Computed values

According to LDA, rubidium hydride (space group P6_3/mmc) (in the CsH lattice) has a computed electronic band gap of 2.4 eV. Experimentally, unstrained RbH (Fm-3m) has an optical gap of 4.91 eV (at an unstated temperature, by optical transmission).

At the PET-OMat-S+D3(BJ) (machine-learned potential) level, Cs2AuCl (space group Cmcm) ((001)-plane biaxial strain: -1.2%) shows an elastic strain energy of 0.836 meV/atom and a direction-averaged in-plane stress σip (positive for tension) of -0.278 GPa.

According to PBEsol, ScPt2In (space group Fm-3m) (remark: without LO-TO splitting) has a highest Γ-point phonon frequency of 221 cm⁻¹.

At the r2SCAN level, hafnium orthosilicate (space group I4_1/amd) ((001)-plane biaxial strain: +2%) (remark: without LO-TO splitting) shows a highest Γ-point phonon frequency of 1002 cm⁻¹. Experimentally, unstrained HfSiO4 (I41/amd) has a highest zone-centre phonon of 1018 cm⁻¹ (Raman spectroscopy).

According to r2SCAN, 2H delafossite copper(I) aluminate ((11-20)-plane biaxial strain: -2%) has a lowest ω_opt(Γ) (< 0 if imaginary) of 62.50 cm⁻¹, a directionally averaged lattice thermal conductivity κL at 300 K of 69.62 W m-1 K-1, a phonon thermal conductivity perpendicular to the c-axis at 300 K of 64.07 W m-1 K-1, a phonon thermal conductivity along the c-axis at 300 K of 80.72 W m-1 K-1 and a mean phonon thermal conductivity κph at 300 K, excluding phonon-isotope scattering of 70.78 W m-1 K-1. In the lab, unstrained CuAlO2 (delafossite, R-3m) shows a thermal conductivity of 3.5 W/(m K) (298 K, bulk material) and a thermal conductivity of 3.5 W/(m K) (298 K).

At the MACE-MPA-0 (machine-learned potential) level, Sc2InGaO6 (space group P-3m1) (uniaxial ε_[0001] = -3%, ε⊥ = 0) (remark: without LO-TO splitting) shows a highest Γ-point phonon frequency of 616 cm⁻¹.

According to r2SCAN, MoRh5 (space group P-62m) (in the MoPd5 lattice) has a c-axis resistivity–mean free path product of 5.203 10⁻¹⁶ Ω m².

According to PBEsol, Rh3AgGa2 (space group P2/m) (remark: doubtful: it relaxed to a cell whose proportions differ from the given one's by over 8%) has a density of states within about 0.2 eV of the Fermi energy of 0.540 states/eV per atom, a GH of 56.14 GPa, a Hill-averaged Young's modulus of 154.2 GPa, a Poisson's ratio (Voigt–Reuss–Hill average) of 0.374, a longitudinal acoustic velocity (polycrystalline average) of 5.026 km/s and an aggregate shear-wave velocity VS of 2.258 km/s.